DFT results

We ran PBEsol+DMFT on CaRu2S5O in Cm, #8 (uniaxial strain ε = +1% along [100]) and found that its theoretical band gap is 0.0 eV.
We ran PBEsol on LaPd2Sb in Fm-3m, #225 and found that its formation energy is -0.8 eV/atom.
We ran PBEsol on BiMoN2 in R-3m and found that its theoretical band gap is 0.0 eV.
When Hf2IrAl5 in C2/m is calculated with r2SCAN+D3(BJ)-ATM, the formation energy is -0.4 eV/atom.
We ran r2SCAN on Nb5Ni in Cmmm, #65 (uniaxial strain ε = -2% along [001]) and found that its volume is 17 Å³/atom. When unstrained Nb5Ni (Fd-3m) is measured, the volume is 16.44 Å³/atom (diffraction).
When Ga5AlN4P2 in R3 is calculated with rMS-RPBEl, the theoretical smallest direct gap is 0.550 eV.
When zincblende InSb (+0.8% isotropic strain within the (110) plane) is calculated with HSE06 (remark: doubtful: the k-mesh, or the interpolation on it, may be too coarse), the energy relative to the unstrained cell is 1.742 meV/atom and the mean in-plane stress, positive in tension is 1.057 GPa.
We ran HSE06 on Ba4Ta2O9 in P63/m (at 8 GPa) and found that its theoretical smallest direct gap is 5.379 eV.